Simulation summary

According to PET-OMAD-S (machine-learned potential), AlCV₂ (R3̄m, No. 166) has an elastic Debye temperature of 565.0 K. When AlCV2 (211 MAX phase, P63/mmc) is measured, the Debye temperature is 658 K (calorimetric).
At the HSE06 level, B₂C₂Sc (I4/mcm, No. 140) shows a density of states within about 0.2 eV of the Fermi level of 0.168 states/eV per atom.
At the HSE06 level, SSe₄Zn₅ (I4̄, No. 82) shows a calculated smallest direct gap of 2.593 eV. Experimentally, ZnS0.2Se0.8 (P63mc) has a band gap of 2.84 eV (nanostructure, UV-vis absorption edge).
According to PBEsol, AgBiIn₂NiSb (C2, No. 5) has a density of states within about 0.4 eV of the Fermi level of 0.458 states/eV per atom, a highest zone-centre vibration of the computed cell of 163.2 cm⁻¹ and an energy of mixing from AgIn2NiBi2 and AgIn2NiSb2 in the F222 structure of -1.354 meV/atom.
At the PBEsol level, Mg5SeTe4 (I-4m2) (-1% biaxial strain in the (001) plane) shows a lowest optical phonon at the zone centre (negative if imaginary) of 36.13 cm⁻¹, a mean electronic relative permittivity of 5.492, a long-wavelength refractive index (mean over directions) of 2.344 and a birefringence (extraordinary less ordinary index) of 0.006.
According to LDA, GaN₂SiTa₄ (P6̄m2, No. 187) has a calculated band gap of 0.0 eV.
At the PBEsol level, Cl₄Cs₂O₂Ru (I4/mmm, No. 139) shows a mean electronic relative permittivity of 2.976 and a long-wavelength refractive index (mean over directions) of 1.725.
At the PBEsol level, CaPd₂Zr₂ (I4/mmm, No. 139) shows a density of states within about 0.2 eV of the Fermi level of 0.591 states/eV per atom, a shear modulus (Hill average) of 28.80 GPa, a Young's modulus (Hill average) of 78.42 GPa, an elastic constant C11 of 149.5 GPa, an elastic constant C12 of 61.26 GPa and an elastic constant C13 of 81.07 GPa.
According to PBEsol, Ca₂Nb₂O₇ (Cmc2₁, No. 36) has a lowest optical phonon at the zone centre (negative if imaginary) of 62.02 cm⁻¹, a mean electronic relative permittivity of 4.834 and a long-wavelength refractive index (mean over directions) of 2.199. Experimentally, Ca2Nb2O7 (P21) has a refractive index of 2.17 (single crystal, greatest principal value).
At the rVV10 level, HfSnSSe3 (P3m1) (at 1.5 GPa) shows a volume of 25 Å³ per atom.
According to MACE-MPA-0 (machine-learned potential), Na2TeBr3Cl3 (Cm) has a lowest optical phonon at the zone centre (negative if imaginary) of -33.02 cm⁻¹.
According to PBEsol, BIn₄P₃Sb₂ (Cm, No. 8) has a transverse speed of sound in a polycrystal of 2.458 km/s and an elastic Debye temperature of 278.1 K.
At the r2SCAN level, OSSe₂Si₂ (C2, No. 5) shows a mean distance from Se to its 2 nearest neighbours of 2.273 Å.
At the SCAN0 level, tetragonal LaVO4 (I41/amd) (+1% uniaxial strain along [001]) shows a calculated band gap of 5.5 eV. Measurements on unstrained LaVO4 (monoclinic monazite, P21/c) find a band gap of 3.4 eV (powder, 300 K, diffuse reflectance).
At the optB86b-vdW level, I8BrCl3 (P1) (remark: doubtful: it includes the strain energy of another functional's geometry) shows an energy of mixing from I2Br and I2Cl in the C2 structure of 0.580 meV/atom.
At the PBEsol level, AgAuTa (P4/nmm, No. 129) shows a resistivity at 300 K of 10 μΩ cm.